Compound & Space group & System & Functional & Remark & Result & lab value \\
\hline
MnO3Tb & Pnma & - & BEEF-vdW & without LO-TO splitting & highest zone-center phonon 611 cm-1 & highest zone-centre phonon = 612.2 cm⁻¹ (powder, polarized micro-Raman at room temperature) \\
rock-salt OSr & Fm-3m & on the r2SCAN structure & LC-ωPBE & - & theoretical band gap 10.19 eV & band gap = 6.0 eV (NaCl type, approximate) \\